First-principles data

[DFT-PBEsol] InScN₂ [R-3m, No. 166], under 2 GPa: a = 3.238 Å, lattice parameter c = 15.49 Å, mass per unit volume = 6.649 g/cc, nearest-neighbor distance averaged over all atoms = 2.253 Å, d_min(N–first shell) = 2.234 Å, longest center-to-vertex distance in the N coordination polyhedron = 2.312 Å
[DFT-PBE] Cu₇AuO₄ [C2/m, No. 12] (remark: doubtful): lattice parameter c = 8.802 Å, β angle of the conventional unit cell = 92.42 degrees, avg. NN distance at the Au site (2 neighbors) = 2.101 Å
[MACE-MPA-0 (machine-learned potential)] vacancy-ordered double perovskite Cs2PtCl6 [Fm-3m]: average volume per atom = 34.0 Å³ per atom [experiment: volume 29.41 Å³/atom (diffraction)]
[DFT-r2SCAN] Sn₂CdZnBa₄ [R-3m, No. 166]: enthalpy of formation = -0.57 eV per atom